First-principles data

rock-salt RbI (Fm-3m) by PET-OMAD-S (machine-learned potential) -> cell volume per atom 48.5 Å³ per atom; vs experiment: volume 49.21 Å³/atom (diffraction)